We ran HSE12s on TiPdGe (P-62m) (+2.4% uniaxial strain along [0001], other dimensions held) and found that its density of states within about 0.2 eV of the Fermi energy is 0.261 states/eV per atom, its strain energy per atom is 5.968 meV/atom and its tension-positive uniaxial stress is 5.020 GPa.
We ran PET-OMat-S (machine-learned potential) on Ba2 O3 Zn1 (Immm) (+2% [100] uniaxial strain) and found that its cell volume per atom is 18.5 Å^3/atom. Measurements on unstrained Ba2 O3 Zn1 (C2/c) find a volume of 17.36 Å³/atom (diffraction).
When F1 H6 N1 Si1 (R3m) (P = 1 GPa) is calculated with HSE06+D3, the cell length a is 4.511 Å, the calculated density is 1.283 g/cm^3, the ⟨d$_{NN}$⟩ is 1.297 Å, the longest H–neighbour distance in the first coordination sphere is 1.467 Å and the relative change in volume ΔV/V$_0$ is -5.537 %.
We ran DFT (r2SCAN) on NiB2SiO6 (R-3) and found that its magnetic moment per atom is 0.20 μB/atom.